First-principles data

PBEsol run on Co4HfSi4Ta (#65), on the lattice of Co4HfZrSi4 finished: density of states within about 0.2 eV of the Fermi energy = 0.559 states/eV per atom
r2SCAN run on AgLiMg2 (#225), +0.75% uniaxial strain along [111] finished: a-axis length = 6.636 Å, crystallographic density Dx = 3.714 g/cc, average nearest-neighbor distance = 2.868 Å, d_min(Mg–first shell) = 2.868 Å, maximum distance from Mg to its first-shell neighbors = 2.891 Å, average transverse strain = -0.114 %
LDA run on Ge2Sn (#156) finished: volume per atom = 25.5 Å3/atom
PBE run on Si4Ti3V (#6), at 15 GPa finished: density of states within about 0.2 eV of the Fermi energy = 0.501 states/eV per atom
PET-OMat-S (machine-learned potential) run on B2AsSb (P-4m2) (remark: without LO-TO splitting) finished: highest optical phonon frequency at Γ = 658 cm⁻¹
PBE+U run on Gd2In8Ni (#123) finished: largest single-site spin moment (m_max) = 6.940 μB
PBEsol run on Te3Ti2 (#163) finished: volume per atom = 23.8 Å3/atom
MS2 run on MgGeN2 (P3m1), -0.75% biaxial strain in the (0001) plane finished: theoretical smallest direct gap = 0.408 eV; vs lab value: MgGeN2 (Pna21): band gap = 4.28 eV (film, optical transmittance)